First-principles data

According to r²SCAN, Sc2O3 (scandia) (R-3) has a cell volume per atom of 12.3 Å^3/atom. In the lab, Sc2O3 (Ia-3) shows a volume of 11.96 Å³/atom (diffraction). At the GGA-PBEsol level, Be2Hg2ZnS5 (I-4m2) (remark: without LO-TO splitting) shows a maximum zone-center phonon frequency (no LO-TO splitting) of 563 cm-1. According to rev-vdW-DF2, MoN (molybdenum mononitride) (P6_3/mmc) (+2.4% biaxial strain parallel to (10-10), zero out-of-plane strain) has a D(E) averaged from about 0.2 eV below to about 0.2 eV above EF of 0.420 states/eV per atom. According to r²SCAN, NaAsF6 (R-3) has a density of 3.352 g/cc, a mean distance to the closest neighbouring atom of 1.810 angstrom, a unit-cell edge length a of 5.071 angstrom, a lattice constant c of 14.14 angstrom and an avg. NN distance at the As site (6 neighbors) of 1.744 angstrom. Experimentally, it has a = 5.336, c = 13.979 Å (powder XRD). According to GGA-PBEsol, TaAl2 (Cmmm) (remark: without LO-TO splitting) has a maximum zone-center phonon frequency (no LO-TO splitting) of 363 cm-1. According to PET-OMat-S (machine-learned potential), Ta10NiIr (P-1) (remark: doubtful: the cell and its end members may not have kept one structure) has a mixing enthalpy with respect to C2/m Ta5Ir and C2/m Ta5Ni of -0.502 meV/atom. According to HSE12s, Zr7Au (P4/mmm) has a D(E) averaged from about 0.2 eV below to about 0.2 eV above EF of 1.117 states/eV per atom. According to GGA-PBEsol, CdScS2 (R-3m) has an elastic tensor component C13 of 31.82 GPa, an elastic tensor component C33 of 97.19 GPa, an elastic tensor component C44 of 24.83 GPa, a direction-averaged ωp of 3.348 eV, an intraband plasma energy for polarisation parallel to the basal plane of 2.595 eV and an ωp ∥ c of 4.491 eV. According to LDA, AgAlSiTe4 (I-4) has a formation energy per atom of -0.19 eV per atom. At the r2SCAN+rVV10 level, In2Ga2PSb3 (P3m1) (+0.8% [0001] uniaxial strain) shows a cell volume per atom of 29.5 Å^3/atom. At the r²SCAN level, TaRh3Zn2 (P4/mmm) shows a formation energy per atom of -0.56 eV per atom. At the GGA-PBEsol level, BaZrN2 (P4/nmm) shows a formation energy per atom of -1.43 eV per atom. At the r²SCAN level, WPtCu (P4/nmm) ((110) in-plane biaxial strain of +2%) shows a min. optical phonon freq. at Γ (imag. as negative) of 49.03 cm-1. At the r²SCAN level, Sr5CaAg4Zn2 (C2/m) (at 8 GPa) shows a min. optical phonon freq. at Γ (imag. as negative) of 29.45 cm-1. According to rVV10, LiGaTe2 (lithium gallium telluride) (P3m1) has a min. optical phonon freq. at Γ (imag. as negative) of -53.53 cm-1. At the HSE level, VIrMn (P6_3/mmc) (remark: without LO-TO splitting) shows a maximum zone-center phonon frequency (no LO-TO splitting) of 274 cm-1. According to MACE-MPA-0 (machine-learned potential), NbVRuC (P-3m1) has a cell volume per atom of 12.9 Å^3/atom. According to GGA-PBEsol, Ba2Cd2P2O (I4/mmm) has a formation energy per atom of -0.92 eV per atom. At the GGA-PBEsol level, KSbSe2 (R-3m) shows a G_VRH of 21.48 GPa, an E_VRH of 54.00 GPa, an elastic tensor component C11 of 70.40 GPa, an elastic tensor component C12 of 18.81 GPa and an elastic tensor component C13 of 24.06 GPa. At the BEEF-vdW level, V2CP2 (C2/m) shows a calculated E_gap of 0.00 eV. At the PET-MAD-S 1.6 (machine-learned potential) level, CaBeZnTe3 (P3m1) (remark: doubtful: the cell is unstable against strain in DFT) shows an elastic tensor component C11 of 54.52 GPa, an elastic tensor component C12 of 28.51 GPa, an elastic tensor component C13 of 22.53 GPa, an elastic tensor component C33 of 97.03 GPa and an elastic tensor component C44 of -79.18 GPa. According to GGA-PBEsol, VPd2Zn (P4/mmm) has a bulk modulus K of 191 GPa. At the PET-OMAD-S (machine-learned potential) level, TaMoCo2 (Cmmm) shows a cell volume per atom of 13.1 Å^3/atom. According to HSE, Pb2SeTe (Pmm2) (+2.4% uniaxial strain along [010]) (remark: without LO-TO splitting) has a maximum zone-center phonon frequency (no LO-TO splitting) of 94 cm-1. At the rVV10 level, LaRhAs (I4_1md) ((001) in-plane biaxial strain of -1.5%) shows a cell volume per atom of 22.6 Å^3/atom. Experimentally, unstrained LaRhAs (I41md) has a volume of 21.84 Å³/atom (diffraction). According to r²SCAN, Na2SnTeO6 (R3) has an ε(0) of 7.4. According to vdW-DF2, L12 Pd3Sn (Pm-3m) ((001) in-plane biaxial strain of +1.2%) has a min. optical phonon freq. at Γ (imag. as negative) of 70.22 cm-1. At the HISS level, RuPdZn2 (Fm-3m) shows a D(E) averaged from about 0.2 eV below to about 0.2 eV above EF of 0.432 states/eV per atom, a mean Fermi speed of 8.046 10⁵ m/s, a G_VRH of 85.40 GPa, an E_VRH of 221.4 GPa, an elastic tensor component C11 of 258.3 GPa and an elastic tensor component C12 of 143.0 GPa. According to GGA-PBEsol, K2HgSnSe4 (I-42m) (under an applied pressure of 1 GPa) (remark: without LO-TO splitting) has a maximum zone-center phonon frequency (no LO-TO splitting) of 235 cm-1. According to r²SCAN, HgTlAlSeTe3 (P1) has a cell volume per atom of 33.1 Å^3/atom. At the GGA-PBEsol level, ScZr2Al (I-4m2) shows a formation energy per atom of -0.27 eV per atom. According to HSE, NaAlS2 (P-3m1) has an electron band mass of 0.45 m_e.